DFT results

InP3 (R-3m), P = 2 GPa by PET-MAD-S 1.6 (machine-learned potential) => V/N 20 Å3/atom; vs experiment: InP3 (R-3m) at ambient pressure: volume = 19.79 Å³/atom (diffraction)
NaCl-type YSb by DFT (PBE) => bulk modulus B 61 GPa; vs experiment: bulk modulus = 58 GPa (synchrotron powder X-ray diffraction under pressure)